ScTi in P$\bar{3}$m1, superlattice period 4 + 4 | SevenNet-l3i5 (machine-learned potential) | V/N: 20.5 Å³ per atom
NiV$_5$ in Cmmm, under an applied pressure of 1.5 GPa | r²SCAN | V/N: 12.6 Å³ per atom
ordered Rb$_{0.5}$Cs$_{0.5}$YSe$_2$ in P$\bar{6}$m2 | GGA-PBEsol | V/N: 30.4 Å³ per atom
KCuAgBiCl6 in R3 | vdW-DF-cx (remark: doubtful: it relaxed to a cell whose proportions differ from the given one's by over 8%) | V/N: 27.7 Å³ per atom
Hg5ZnS2Te4 in P3m1 | GGA-PBEsol | V/N: 30.2 Å³ per atom
Ag$_2$Br$_3$Cl$_2$Cs$_3$ in I4/mmm | HSE | V/N: 38.3 Å³ per atom
L12 tantalum trialuminide | r2SCAN+SOC | V/N: 15.6 Å³ per atom [observed: TaAl3 (I4/mmm): volume = 15.75 Å³/atom (293 K, diffraction)]
Ta4Ga2CN in P-3m1 | TPSS | V/N: 13.9 Å³ per atom
TiGeO4 in I-4m2 | GGA-PBEsol | V/N: 11.0 Å³ per atom
ordered SiSe$_{0.5}$S$_{1.5}$ in P$\bar{3}$m1 | HSE06+D3 | V/N: 19.2 Å³ per atom
Au2AgZn in P4/mmm, at 3 GPa | HISS | V/N: 16.2 Å³ per atom
arsenic trioxide (As$_2$O$_3$) in R3m | DFT-LDA (remark: doubtful: it relaxed to a cell whose proportions differ from the given one's by over 8%) | V/N: 16.7 Å³ per atom [observed: As2O3 (P21/c): volume = 15.41 Å³/atom (diffraction)]
orthorhombic tin monosulfide in Pnma, +1% biaxial strain parallel to (100) | GGA-PBEsol (remark: doubtful: it relaxed to a cell whose proportions differ from the given one's by over 8%) | V/N: 23.8 Å³ per atom [observed: unstrained SnS (Pnma): volume = 24.31 Å³/atom (diffraction)]
Cu2Al2SeS3 in C2, +1% uniaxial strain along [010] | SOGGA | V/N: 18.7 Å³ per atom
AuI$_2$Na in P6$_3$/mmc | GGA-PBEsol | V/N: 42.0 Å³ per atom
ordered Cd$_{0.2}$Hg$_{0.6}$Zn$_{0.2}$S in R3m | PET-OMat-S (machine-learned potential) | V/N: 25.4 Å³ per atom